{"compound": "Ba₂InPO₆", "space_group": "Fm3̄m", "method": "GGA-PBEsol", "Poisson's ratio (Hill average)": 0.253, "longitudinal speed of sound in a polycrystal [km/s]": 6.432, "transverse speed of sound in a polycrystal [km/s]": 3.701, "elastic Debye temperature [K]": 531.4}
{"compound": "TaP", "space_group": "P6̄2m", "experiment": "TaP (I41md): highest zone-centre phonon 411 cm⁻¹ (single crystal, Raman at room temperature)", "method": "GGA-PBEsol", "remark": "without LO-TO splitting", "top optical phonon [cm⁻¹]": 418}
{"compound": "Co2AlSi2", "space_group": "P-3m1", "system": "+3% biaxial strain in the (0001) plane", "method": "PET-OMat-S (machine-learned potential)", "remark": "without LO-TO splitting", "top optical phonon [cm⁻¹]": 438}
{"compound": "Y₂GaAlC", "space_group": "P4/mmm", "method": "PET-OMat-S (machine-learned potential)", "lowest optical phonon at the zone centre (negative if imaginary) [cm⁻¹]": -29.79}